First-principles data

Crystal; Symmetry; System; Theory; Remark; Result; experimental value
HfPd5Si; P4/mmm; -; DFT (r2SCAN); -; "average phonon frequency of the Hf atoms 114 cm-1; average phonon frequency of the Pd atoms 153 cm-1; average phonon frequency of the Si atoms 307 cm-1"; -
lutetium nickel borocarbide; I4/mmm, no. 139; -; DFT (r2SCAN); -; "electron-phonon coupling strength 1.15; proportion of the total e-ph coupling strength λ carried by the three lowest-lying branches 41 %; critical temperature for superconductivity 19 K; anisotropic Tc 22 K; superconducting transition temperature from the McMillan formula 20 K; Allen–Dynes Tc 22 K"; electron–phonon coupling constant = 1.14 (single crystal, by McMillan's formula, from Tc and the Debye temperature), superconducting temperature = 16 K (approximate)
TeSe2; C2; -; r²SCAN+rVV10 and r²SCAN; signs depend on the cell's orientation; "piezoelectric constant d14 37.9 pC/N; piezoelectric constant d16 90.0 pC/N; piezoelectric constant d21 70.5 pC/N; piezoelectric constant d22 -100 pC/N; piezoelectric constant d23 1.6 pC/N; piezoelectric constant d25 -38.8 pC/N"; -
STO; R3̄c, no. 167; electron carriers; HSE06+SOC; -; maximum power factor divided by relaxation time at 300 K with a Seebeck coefficient magnitude of at least 100 μV/K 24 ×10¹⁰ W/(m K² s); -